Computed values

cubic VF₃ in #227 was studied in DFT-r2SCAN, where its formation energy from the elements equals -3.27 eV per atom. In experiments on VF3 (R-3c), the formation enthalpy is -1263 kJ/mol (quoted experimental enthalpy).
tetragonal In₃Ca₂ in #127 was studied in DFT-r2SCAN, where its formation energy from the elements equals -0.49 eV per atom.